{"formula": "SrPd2Ge2", "sg": "I4/mmm", "xc": "phonons alone in PBEsol, at 300 K", "electron mean free path at 300 K [nm]": 4.3}
{"formula": "Mg2HgZn2Se5", "sg": "I-4m2, #119", "xc": "r²SCAN+rVV10", "atomic volume [Å³/atom]": 25.1}
{"formula": "Sr4ZnIr3O12", "sg": "P-1, #2", "xc": "DFT-r2SCAN", "ΔEf [eV/atom]": -1.90}
{"formula": "Cd2Sn3O8", "sg": "P4332, #212", "xc": "r²SCAN with the gap of HSE06, with independent particles", "largest principal refractive index in the long-wavelength limit": 1.90, "effective single-oscillator energy [eV]": 8.2}
{"formula": "B20 iron germanide(201) surface", "sg": "P213, #198", "xc": "DFT-r2SCAN", "work function [eV]": 4.47}
{"formula": "Ba3V4O13", "sg": "C2/c", "xc": "DFT-r2SCAN", "atomic volume [Å³/atom]": 16.9, "experiment": "volume = 16.68 Å³/atom (diffraction)"}
{"formula": "SmNiSb2", "sg": "P4/nmm, #129", "xc": "DFT-r2SCAN", "ΔEf [eV/atom]": -0.79}
{"formula": "AlB2-type ThAl2", "xc": "DFT-r2SCAN", "atomic volume [Å³/atom]": 23.4, "experiment": "volume = 23.13 Å³/atom (diffraction)"}
{"formula": "Hf2MnAl3", "sg": "R-3m, #166", "xc": "r²SCAN+DMFT at 600 K with a fixed double counting", "resistivity change with the assumed scattering rate scaled by 0.1 [%]": 30, "κel (DMFT, PM phase, T = 600 K) [W/(m K)]": 12.3}
{"formula": "Pd5B", "sg": "P21/c", "xc": "DFT-r2SCAN", "magnetic moment [μB per atom]": 0.00}
{"formula": "Li2MnV(PO4)2", "sg": "P21/m", "xc": "DFT-r2SCAN", "remark": "without scattering by spins", "κL along a at 300 K (BTE, r2SCAN) [W/(m K)]": 2.74, "lattice contribution to the thermal conductivity along b at 300 K (Boltzmann transport, r2SCAN meta-GGA) [W/(m K)]": 3.14, "c-axis lattice thermal conductivity at 300 K from the Boltzmann transport equation with r2SCAN [W/(m K)]": 2.50, "Tr(κL)/3 of the isotopically pure material at 300 K (BTE, r2SCAN functional) [W/(m K)]": 2.80, "lattice thermal conductivity along the most conductive direction at 300 K (BTE, r2SCAN) [W/(m K)]": 3.14}
{"formula": "sodium bismuthate", "sg": "Pnma, #62", "xc": "r²SCAN+rVV10", "magnetic moment [μB per atom]": 0.00}